H1 I1 O1 Sr1 (P6_3mc) was studied in r²SCAN, where its mean atomic volume equals 23 Å³ per atom.
Bi1 Ga1 Te3 (Cmc2_1) was studied in optB88-vdW, where its mean atomic volume equals 37 Å³ per atom.
MgSc3O (Pm-3m) was studied in HSE12, where its mean atomic volume equals 18 Å³ per atom.
Co1 Ni1 Zr4 (I422) was studied in EAM (force field), where its mean atomic volume equals 18 Å³ per atom.
C1 Ta2 Te2 (R-3m) was studied in rVV10, where its mean atomic volume equals 21 Å³ per atom.
Within HSE06, Ca3Mg (Pm-3m) is found to have a mean atomic volume of 38 Å³ per atom.
Within HSE06, Si5 Sn3 (Cm) is found to have a mean atomic volume of 25 Å³ per atom.
Br6 Cs1 Ge1 Sc1 (P312) (at 4 GPa) was studied in GGA-PBEsol, where its mean atomic volume equals 30 Å³ per atom.
PtGe2 (platinum digermanide) (Pnnm) was studied in r²SCAN, where its mean atomic volume equals 18 Å³ per atom. In the lab, it shows a volume of 17.39 Å³/atom (diffraction).
C4 Ge1 Mo1 W2 (P3m1) (+0.5% biaxial strain in the (11-20) plane) was studied in HSE03, where its mean atomic volume equals 12 Å³ per atom.
Within optB88-vdW, Fe1 Ir1 Pt1 Ti1 (Pmmm) is found to have a mean atomic volume of 14 Å³ per atom.
Ni2ZnGe (Fm-3m) was studied in SOGGA, where its mean atomic volume equals 12 Å³ per atom.
Ba1 Cd1 Sr2 (P4mm) was studied in SevenNet-0 (machine-learned potential), where its mean atomic volume equals 46 Å³ per atom.
Within BEEF-vdW, LaRuGe3 (I4mm) is found to have a mean atomic volume of 20 Å³ per atom.
Within r²SCAN, rock-salt NbC (Fm-3m) is found to have a mean atomic volume of 11 Å³ per atom. As measured, NbC (Fm-3m) has a volume of 11.16 Å³/atom (diffraction).
Ga2AlAsSb2 (I-4m2) (-1% uniaxial strain along [110]) was studied in LDA, where its mean atomic volume equals 21 Å³ per atom.